Calculations on Ba2Zn2AsSbF2 in P4mm, no. 99 (-0.5% uniaxial strain along [100]) with GAM (remark: without LO-TO splitting) yield a top zone-centre optical mode of 240 cm⁻¹. Calculations on HfO2 in P42/nmc (+3.6% shear strain between [001] and [110]) with DFT-r2SCAN (remark: without LO-TO splitting) yield a top zone-centre optical mode of 677 cm⁻¹. Experimentally, unstrained HfO2 (P21/c) has a highest zone-centre phonon of 773 cm⁻¹ (Raman scattering). With HSE06+D3, we obtain for GaCl2I in C2/m (remark: without LO-TO splitting) a top zone-centre optical mode of 417 cm⁻¹. Calculations on cadmium cyanamide in I-42d, no. 122 (+0.75% biaxial strain in the (100) plane) with DFT-HSE06 (remark: without LO-TO splitting) yield a top zone-centre optical mode of 2097 cm⁻¹. With DFT-PBEsol, we obtain for Zn3BiClI2 in Pm, no. 6 (remark: without LO-TO splitting) a top zone-centre optical mode of 215 cm⁻¹. With MACE-MPA-0 (machine-learned potential), we obtain for GaAlPSb in I2_12_12_1, no. 24 (remark: without LO-TO splitting) a top zone-centre optical mode of 371 cm⁻¹. Calculations on γ′-trinickel aluminide (+3.6% biaxial strain in the (110) plane) with DFT-PBEsol (remark: without LO-TO splitting) yield a top zone-centre optical mode of 343 cm⁻¹. With PET-OMat-S (machine-learned potential), we obtain for CaPdGa2Ge in I4mm, no. 107 (remark: without LO-TO splitting) a top zone-centre optical mode of 216 cm⁻¹. With rev-vdW-DF2, we obtain for Pb5SnTe6 in C2/m (+2.25% biaxial strain in the (100) plane) (remark: without LO-TO splitting) a top zone-centre optical mode of 98 cm⁻¹. With DFT-r2SCAN, we obtain for Ru4Ni2AlIn5 in I4/mmm (remark: without LO-TO splitting) a top zone-centre optical mode of 264 cm⁻¹. Calculations on MgZr3N in Pmmm, no. 47 with DFT-r2SCAN (remark: without LO-TO splitting) yield a top zone-centre optical mode of 564 cm⁻¹. With DFT-PBEsol, we obtain for tetragonal platinum(II) sulfide (-1% uniaxial strain along [100]) (remark: without LO-TO splitting) a top zone-centre optical mode of 477 cm⁻¹. Calculations on Ag3AuSe2 in R-3c, no. 167 with DFT-PBEsol (remark: without LO-TO splitting) yield a top zone-centre optical mode of 228 cm⁻¹. With DFT-r2SCAN, we obtain for Na2LiTlCl6 in Fm-3m, no. 225 (remark: without LO-TO splitting) a top zone-centre optical mode of 301 cm⁻¹. With DFT-PBEsol, we obtain for PbClBr in P4/nmm, no. 129 (remark: without LO-TO splitting) a top zone-centre optical mode of 171 cm⁻¹. Calculations on MgNi3S4 in P-43m, no. 215 (on the lattice of MnNi3S4) with DFT-r2SCAN (remark: without LO-TO splitting) yield a top zone-centre optical mode of 469 cm⁻¹. Calculations on Ti6Ga2O in P-3m1, no. 164 with N12 (remark: without LO-TO splitting) yield a top zone-centre optical mode of 507 cm⁻¹. With MACE-MPA-0 (machine-learned potential), we obtain for silver aluminum telluride in P4_2/m, no. 84 (remark: without LO-TO splitting) a top zone-centre optical mode of 332 cm⁻¹. Calculations on cubic rhenium trioxide (at 6 GPa) with SOGGA (remark: without LO-TO splitting) yield a top zone-centre optical mode of 772 cm⁻¹. With vdW-DF3-opt1, we obtain for BaSrAs2 in P-6m2, no. 187 (remark: without LO-TO splitting) a top zone-centre optical mode of 195 cm⁻¹. With DFT-PBEsol, we obtain for SrCaCdAsSb in Cmc2_1, no. 36 (-1% uniaxial strain along [100]) (remark: without LO-TO splitting) a top zone-centre optical mode of 218 cm⁻¹. Calculations on Sn2Ge3Si3 in Cmm2, no. 35 with DFT-PBEsol (remark: without LO-TO splitting) yield a top zone-centre optical mode of 425 cm⁻¹. With DFT-r2SCAN, we obtain for Co2RhNi3Mg6 in Immm, no. 71 (+2% biaxial strain in the (001) plane) (remark: without LO-TO splitting) a top zone-centre optical mode of 335 cm⁻¹. Calculations on TaIr3Al2 in P4/mmm, no. 123 with DFT-PBEsol (remark: without LO-TO splitting) yield a top zone-centre optical mode of 404 cm⁻¹. With vdW-DF-cx, we obtain for MoPt2Zn in P4/mmm, no. 123 (on the lattice of MoRh2Zn) (remark: without LO-TO splitting) a top zone-centre optical mode of 252 cm⁻¹. With rVV10, we obtain for HfSnS2Te2 in P3m1, no. 156 (remark: without LO-TO splitting) a top zone-centre optical mode of 275 cm⁻¹. With DFT-PBEsol, we obtain for Ti2Se3 in R-3c (+1% biaxial strain in the (0001) plane) (remark: without LO-TO splitting) a top zone-centre optical mode of 309 cm⁻¹. With DFT (LDA), we obtain for CuScSiTe4 in I-4 (remark: without LO-TO splitting) a top zone-centre optical mode of 344 cm⁻¹. With DFT-PBEsol, we obtain for Cs2AuBr in Cmcm, no. 63 (remark: without LO-TO splitting) a top zone-centre optical mode of 93 cm⁻¹. With PET-MAD-S 1.6 (machine-learned potential), we obtain for Ta2GeSi3 in Amm2, no. 38 (remark: without LO-TO splitting) a top zone-centre optical mode of 304 cm⁻¹. With DFT-PBEsol, we obtain for A15 Cr3Pt (remark: without LO-TO splitting) a top zone-centre optical mode of 257 cm⁻¹. With GFN1-xTB (tight binding), we obtain for α-titanium (-0.5% uniaxial strain along [11-20]) (remark: without LO-TO splitting) a top zone-centre optical mode of 307 cm⁻¹.